MACE-MPA-0 (machine-learned potential) run on L10 FePd finished: mean atomic volume = 14.0 Å³ per atom
DFT-PBEsol run on As2 Cd1 K2 Zn1 in No. 187 finished: formation energy per atom = -0.38 eV/atom
r2SCAN+rVV10 run on Al4TeSeS2 in P3m1 (remark: doubtful: it includes the strain energy of another functional's geometry) finished: formation energy per atom = -0.78 eV/atom
PBE+D3(BJ) run on ordered SnS1.25Te0.75 in No. 8, biaxial ε∥ = -1.5%, (100) plane finished: longest S bond length in the first coordination shell = 2.646 angstrom, perpendicular strain ε⊥ along the (100) normal = 1.563 %
DFT-PBEsol run on NbTi5O12 in C2/m, -2.4% biaxial strain in the (001) plane finished: lattice constant a = 8.605 angstrom, unit-cell parameter b = 6.413 angstrom, unit cell dimension c = 7.230 angstrom, mass density = 4.711 g/cc, average distance from each atom to its closest neighbor = 1.929 angstrom, smallest first-neighbour distance of oxygen = 1.897 angstrom
PBE0 run on cubic AlP finished: computed band gap = 3.11 eV [experimental value: band gap 2.5 eV]
HSEsol run on Al1 Cr2 Se6 Ta1 in No. 146 finished: computed band gap = 0.00 eV
DFT (LDA) run on CsCl-type LaZn in Pm-3m (remark: without LO-TO splitting) finished: top zone-centre optical mode = 119 cm^-1